1. TaNb3O10 [Pm]: DFT (PBEsol) E$_{f}$ -2.74 eV/atom
2. ZrSn2Se6, sheet: DFT (PBEsol) E$_{f}$ -0.61 eV/atom
3. Mg$_{3}$Zn$_{2}$CdO$_{6}$ [P31m, #157]: r2SCAN meta-GGA E$_{f}$ -2.17 eV/atom
4. SnCd2Te3 [I4/mmm]: DFT (PBE) E$_{f}$ -0.28 eV/atom
5. HfZr$_{3}$Sn$_{4}$Te$_{16}$, free-standing 2D crystal: DFT-LDA E$_{f}$ -0.36 eV/atom
6. ordered In$_{0.25}$Al$_{0.75}$As [Cc, #9]: DFT (PBEsol) E$_{f}$ -0.37 eV/atom
7. TaNbAs$_{2}$P$_{2}$ [Cm, #8]: PET-OMat-S (machine-learned potential) E$_{f}$ -0.52 eV/atom
8. NbSnSeS$_{3}$ [Pm, #6], free-standing 2D crystal, layer count 1: rVV10 (remark: doubtful: it includes the strain energy of another functional's geometry) E$_{f}$ -0.60 eV/atom
9. In3As2Sb [I-4m2]: DFT-LDA (remark: doubtful: it includes the strain energy of another functional's geometry) E$_{f}$ -0.15 eV/atom
10. TiTaGe$_{2}$Si$_{2}$ [F222, #22]: DFT (PBEsol) E$_{f}$ -0.50 eV/atom
11. K$_{4}$ZnP$_{2}$ [R$\bar{3}$m, #166]: RPBE (remark: doubtful: it includes the strain energy of another functional's geometry) E$_{f}$ -0.39 eV/atom
12. BaPSe$_{3}$ [P2$_{1}$/c, #14]: MACE-MPA-0+D3(BJ) (machine-learned potential) E$_{f}$ -1.06 eV/atom
13. L10 AuCu [P4/mmm]: r2SCAN meta-GGA (remark: doubtful: it includes the strain energy of another functional's geometry) E$_{f}$ -0.05 eV/atom [experimental value: formation enthalpy -18 kJ/mol (at 320 K, by liquid tin solution calorimetry)]
14. ordered HfS$_{0.5}$Se$_{1.5}$ [C2/m, #12]: r2SCAN meta-GGA (remark: doubtful: it includes the strain energy of another functional's geometry) E$_{f}$ -1.61 eV/atom
15. TiNbRuAl$_{2}$ [I4mm, #107]: DFT-LDA (remark: doubtful: it includes the strain energy of another functional's geometry) E$_{f}$ -0.38 eV/atom
16. TiMo$_{3}$CN$_{3}$ [P3m1, #156]: r2SCAN meta-GGA E$_{f}$ -0.61 eV/atom